First-principles data

Crystal; Space group; Case; Functional; Computed VBM–CBM gap [eV]; measured
scheelite-type VScO4; I41/a, #88; (001) biaxial strain, ε = -1%; HSE06; 4.11; unstrained VScO4 (I41/amd): optical gap 3.49 eV (77 K, lowest band of the luminescence excitation spectrum)